First-principles data

Compound  Space group  lab value  Method  V/N [Å^3/atom]
CoPdZn2 intermetallic  No. 123  -  PET-OMat-S (machine-learned potential)  13
Mn2GeBr6  No. 12  -  r2SCAN+rVV10  28
Ca6O5F  No. 12  -  DFT (r2SCAN)  14
TaNi2Si2 (tantalum nickel silicide)  No. 69  -  PET-OMat-S (machine-learned potential)  13
BaAg2O2 (barium silver oxide)  No. 141  -  DFT-PBEsol  18
Ti2Ru  Cmcm  -  DFT-PBEsol  15
GaAl4N5  Immm  -  DFT (r2SCAN)  8
BaNiO3 (barium nickel oxide)  No. 186  volume = 13.20 Å³/atom (diffraction)  PET-OMat-S (machine-learned potential)  14
VWTi2C4 (vanadium tungsten titanium carbide)  No. 12  -  MACE-MPA-0 (machine-learned potential)  10
BaPdIn  C2/m  -  DFT (r2SCAN)  29
WFe2Pt3 intermetallic  No. 123  -  DFT-PBEsol  14
Y5AgIn4 intermetallic  No. 123  -  DFT-PBEsol  25
Pt3Au  Pm-3m  -  DFT-PBEsol  15
RhPt2CuNi4 intermetallic  No. 139  -  r2SCAN+rVV10  12
La3YSi4  Amm2  -  DFT-PBEsol  24
BaSr2O3 (barium strontium oxide)  No. 71  -  rigid-ion Morse (force field)  18
Y3CuAl5  P-62m  -  PET-MAD-S 1.6 (machine-learned potential)  20
Ca2Mg3In2  P-1  -  hybrid DFT (HSE06)  28
CsRbPdH4 (cesium rubidium palladium hydride)  No. 119  -  SevenNet-l3i5 (machine-learned potential)  24
TaW2Mo8  C2/m  -  PET-MAD-S 1.6 (machine-learned potential)  16
Pt4Cu intermetallic  No. 87  -  EAM (force field)  14
ordered YbNi2As0.5P1.5  No. 38  -  GAM  14
Ag2SiSeTe2  No. 36  -  DFT-PBEsol  27
RhCoNiAl3 intermetallic  No. 99  -  MACE-MPA-0 (machine-learned potential)  12